Calculated properties

TaNbN2 (tantalum niobium nitride) (Imm2, No. 44)
functional: AM05
remark: doubtful: it includes the strain energy of another functional's geometry
formation enthalpy: -1.47 eV atom⁻¹

Bi2Sb4O8BrCl (I4/mmm, No. 139)
functional: SevenNet-l3i5 (machine-learned potential)
formation enthalpy: -1.22 eV atom⁻¹

Sc4FeZnAlGa (R3m, No. 160)
functional: PET-OMat-S (machine-learned potential)
bulk modulus B: 73 GPa

Mn2InGa intermetallic (P4/mmm, No. 123)
functional: LDA
formation enthalpy: 0.19 eV atom⁻¹

Sc2GeO5 (C2/c, No. 15), +1% uniaxial strain along [010]
functional: r²SCAN
strain energy E_s: 0.741 meV per atom
uniaxial stress (+ tensile, − compressive): 1.877 GPa

V2MoO6 (P-31m), +3.6% biaxial strain in the (0001) plane
functional: CHGNet 0.3.0 (machine-learned potential)
strain energy E_s: 5.586 meV per atom
⟨σ_∥⟩ (tension positive): 6.690 GPa

Zr2VFe3 intermetallic (R-3m, No. 166), spins 120° order
functional: GGA-PBEsol
mean density of states in a window of roughly ±0.2 eV centred on E_F: 1.160 states/eV per atom
maximum site-projected spin moment: 0.032 μB
energy difference E − E(ferromagnetic start): 20.88 meV per Fe atom

Ta2NbW2Al4 intermetallic (C2/m, No. 12)
functional: GGA-PBEsol
formation enthalpy: -0.12 eV atom⁻¹

ScTiGeN (P-3m1, No. 164)
functional: r²SCAN
atomic volume: 14.0 Å³ per atom

CsMg4SbAs2 (P4/mmm, No. 123)
functional: GGA-PBEsol
remark: doubtful
electron effective mass: 0.18 mₑ

Ti2Nb4Mo8AlAg (C2/m, No. 12), +0.8% uniaxial strain along [100]
functional: r²SCAN
atomic volume: 16.3 Å³ per atom

OsNi4 intermetallic (Immm, No. 71)
functional: r²SCAN
remark: doubtful: the average over energy may be far from the value at the Fermi level itself, and can even change the other way
mean density of states in a window of roughly ±0.2 eV centred on E_F: 1.118 states/eV per atom

PdCuIn2 intermetallic (P-6m2, No. 187)
functional: HSE
calculated band-gap energy: 0.00 eV

neptunium monophosphide (Fm-3m, No. 225)
functional: GGA-PBEsol
C12: 15.97 GPa
C44: 8.10 GPa
maximum site-projected spin moment: 3.147 μB
Poisson's ratio (Hill): 0.347
measured: ordered moment = 2.2 μB (for Np)

Al2Ga2N3As (P3m1, No. 156), -3.6% uniaxial strain along [0001]
functional: OFR2
atomic volume: 13.2 Å³ per atom

Nb3Co2PtSi3 (niobium cobalt platinum silicide) (P3m1, No. 156)
functional: PBEsol+SOC
mean density of states in a window of roughly ±0.2 eV centred on E_F: 0.600 states/eV per atom
maximum site-projected spin moment: 0.435 μB
maximum magnitude of the site-projected orbital moment: 0.014 μB